With mBJ, we obtain for tetragonal YOCl (P4/nmm) a hole mass (harmonic mean over directions) of 1.264 m_e.
Calculations on Y3TaO7 (No. 63) (under biaxial strain of -1% in the (001) plane) with PET-OMat-S (machine-learned potential) yield an energy relative to the unstrained cell of 2.360 meV/atom and a mean in-plane stress, positive in tension of -2.859 GPa.
Calculations on rock-salt RbH (under biaxial strain of +1.5% in the (001) plane) with GGA-PBEsol yield a lowest optical phonon at the zone centre (negative if imaginary) of 394.8 cm⁻¹.
With PBE+U, we obtain for Sr3ZnVO6 (No. 9) a largest spin moment on one atom of 1.000 μB.
Calculations on Hf5SiN8 (No. 82) with PET-MAD-S 1.6 (machine-learned potential) yield an energy of formation of -1.6 eV/atom.
With r2SCAN+rVV10, we obtain for Ge2SSe (No. 6) (under biaxial strain of +2% in the (001) plane) a volume of 23 Å³/atom.
With GGA-PBEsol, we obtain for HfZrN2 (No. 123) (ordered P4/mmm structure with 22% unlike-atom pairs) a density of 10.69 g/cm³, a mean distance to the nearest neighbour of 2.247 Å, a lattice constant a of 3.195 Å and a lattice constant c of 13.60 Å.
With LDA, we obtain for Ge3SiO8 (No. 12) an energy of formation of -2.2 eV/atom.
With GGA-PBEsol, we obtain for W2NbMoGe2Si6 (No. 6) (+2% biaxial strain parallel to (001), zero out-of-plane strain) a density of states within about 0.4 eV of the Fermi level of 0.244 states/eV per atom, an energy relative to the unstrained cell of 16.36 meV/atom and a mean in-plane stress, positive in tension of 9.030 GPa.
With PET-MAD-S 1.6 (machine-learned potential), we obtain for wurtzite LiI (under biaxial strain of -0.75% in the (0001) plane) a volume of 32 Å³/atom. As measured, unstrained LiI (Fm-3m) has a volume of 27.00 Å³/atom (diffraction).
Calculations on Ni4Cu3In7 (No. 156) with PET-OMat-S (machine-learned potential) yield an energy of formation of 0.2 eV/atom.
With GGA-PBE, we obtain for Ta2CN (No. 187) (uniaxial [0001] strain of +1.2%) a lowest optical phonon at the zone centre (negative if imaginary) of 123.9 cm⁻¹.
Calculations on ScBi2FeO6 (R3) with GGA-PBE yield an energy of formation of -1.7 eV/atom.
With GGA-PBEsol, we obtain for YAlInN3 (P3m1) a volume of 12 Å³/atom.
With LDA, we obtain for VWCrN3 (No. 156) (same cell size and shape as TaWCrN3) a calculated band gap of 0.0 eV.
Calculations on LaKO2 (No. 194) (1 GPa) with SevenNet-0 (machine-learned potential) yield a volume of 22 Å³/atom. When LaKO2 (R-3m) at ambient pressure is measured, the volume is 18.49 Å³/atom (diffraction).
With LDA, we obtain for Hf2SnSiO8 (I-4m2) a static permittivity of 32.
Calculations on W6AlSiC4 (No. 187) with LDA yield a density of states within about 0.4 eV of the Fermi level of 0.608 states/eV per atom.
With GGA-PBE, we obtain for a sheet of ScSb3Se2Te4 (+4.8% uniaxial strain in its plane, at right angles to a shortest lattice vector) a transverse strain in the plane of -0.611 %.
With PBE+D3(BJ), we obtain for CuBeCl4 (No. 115) an energy of formation of -1.0 eV/atom.
Calculations on Fe3Mn2Ni7 (No. 47) with MACE-MPA-0 (machine-learned potential) yield a shear modulus (Hill average) of 98.03 GPa and a Young's modulus (Hill average) of 247.8 GPa.
Calculations on TiSiO4 (No. 65) with GGA-PBEsol yield a hole mass (harmonic mean over directions) of 1.837 m_e.
Calculations on wurtzite CuCl (P63mc) with MS2 yield a volume of 19 Å³/atom. Experiment gives CuCl (P63mc) a volume of 21.25 Å³/atom (diffraction).
Calculations on SnSi4C (No. 156) (under biaxial strain of -1.6% in the (0001) plane) with SCAN yield a density of states within about 0.2 eV of the Fermi level of 0.215 states/eV per atom.